Simulation summary

At the LDA level, ordered Ga0.5Al0.5Se0.75S0.25 in P3m1, No. 156 shows a cell volume per atom of 23.0 A^3/atom.
According to optB88-vdW, rock-salt calcium sulfide in Fm-3m, No. 225 (biaxially strained by -1.5% in the (001) plane) has a cell volume per atom of 22.4 A^3/atom. Measurements on unstrained CaS (Fm-3m) find a volume of 23.03 Å³/atom (diffraction).
According to PBE, ordered In1.5Ga0.5O3 in R3, No. 146 has a cell volume per atom of 12.4 A^3/atom.
At the PBEsol level, Ru3AgSi2 in P6/mmm, No. 191 shows a cell volume per atom of 15.3 A^3/atom.
According to CHGNet 0.3.0 (machine-learned potential), SrFe2TiO6 in P4/mmm has a cell volume per atom of 11.2 A^3/atom.
At the PBEsol level, Li2CdZnF6 in R3 (+2.4% uniaxial strain along [11-20]) shows a cell volume per atom of 11.2 A^3/atom.
According to PBEsol, NiPtCoFe3 in P4mm, No. 99 (biaxially strained by +1% in the (001) plane) has a cell volume per atom of 11.8 A^3/atom.
According to r2SCAN, Hf3Zr4N7 in C2/m, No. 12 (biaxially strained by +1% in the (001) plane) has a cell volume per atom of 12.0 A^3/atom.
At the MACE-MPA-0 (machine-learned potential) level, Ba3SrNb2O9 in P-3m1 shows a cell volume per atom of 16.4 A^3/atom. In the lab, Ba3SrNb2O9 (P63/mmc) shows a volume of 16.33 Å³/atom (diffraction).
At the PBEsol level, Hg2CdTe3 in C2, No. 5 shows a cell volume per atom of 30.1 A^3/atom.
According to LDA, RuNi in P4/mmm, No. 123 has a cell volume per atom of 11.6 A^3/atom.
According to PBE, titanium monosilicide in Cmmm, No. 65 (biaxially strained by -1% in the (010) plane) has a cell volume per atom of 14.6 A^3/atom.